With HSE06, we obtain for wollastonite-1A (monocalcium silicate) a computed VBM–CBM gap of 6.66 eV.
With r2SCAN+rVV10, we obtain for thallium(I) triiodide (TlI3) (P-3c1) a computed VBM–CBM gap of 1.41 eV.
Calculations on In2PN (I-42d) with HSEsol yield a computed VBM–CBM gap of 0.68 eV.
With r2SCAN+U, we obtain for MgCrRhO4 (Imma) a computed VBM–CBM gap of 1.64 eV.
Calculations on LaAc3Si3 (R3c) with HSEsol yield a computed VBM–CBM gap of 0.00 eV.
Calculations on GeSiO(PO4)2 (P1) with HSE06 yield a computed VBM–CBM gap of 7.09 eV.
With r2SCAN, we obtain for Sr2Bi2ZnTi3O12 (P42cm) a computed VBM–CBM gap of 2.90 eV.
With HSE06, we obtain for Be3V2O8 (C2) a computed VBM–CBM gap of 4.46 eV.
With HSE06+D3, we obtain for hydroxymagnesium bromide (Mg(OH)Br) (P3m1) a computed VBM–CBM gap of 4.10 eV.
With r2SCANh, we obtain for SrHg3Ti4O12 (R3) a computed VBM–CBM gap of 3.21 eV.
With HSE06, we obtain for Pt16Sn16S15 (R3) a computed VBM–CBM gap of 0.88 eV.
With r2SCAN, we obtain for TiSiC2 (P3m1) a computed VBM–CBM gap of 0.49 eV.
Calculations on Ag2CuAsS4 (I-42m) with HSE06 yield a computed VBM–CBM gap of 1.29 eV.
Calculations on HgGeS (Cmc21) with G0W0 with spin-orbit coupling yield a computed VBM–CBM gap of 0.80 eV.
With r2SCAN, we obtain for La16Al15SbO48 (R3) a computed VBM–CBM gap of 2.14 eV.
With r2SCAN, we obtain for Mg2TiNi2 (P-3m1) a computed VBM–CBM gap of 0.00 eV.
Calculations on Na2Mg3F8 (C2/m) with HSE06 yield a computed VBM–CBM gap of 9.09 eV.
As measured, CuRhO2 (R-3m) has an optical gap of 1.9 eV (roughly, at an unstated temperature, by diffuse reflectance, on a powder). With r2SCANh, we obtain for delafossite CuRhO2 (R-3m) a computed VBM–CBM gap of 1.88 eV.
With r2SCANh, we obtain for Tl4CdTe3 (I4/mcm) a computed VBM–CBM gap of 0.00 eV.
Calculations on Hf(CN2)2 (Pnnm) with DD-r2SCANH with spin-orbit coupling yield a computed VBM–CBM gap of 4.21 eV.
With r2SCAN, we obtain for TlSrAl3O6 (P-43m) a computed VBM–CBM gap of 3.46 eV.
With HSE06, we obtain for ScSbTe3 (C2/c) a computed VBM–CBM gap of 1.01 eV.
With r2SCANh, we obtain for LiAlAs2 (Pca21) a computed VBM–CBM gap of 1.37 eV.
With HSE06, we obtain for Ba2MgIrO6 (Fm-3m) a computed VBM–CBM gap of 1.64 eV.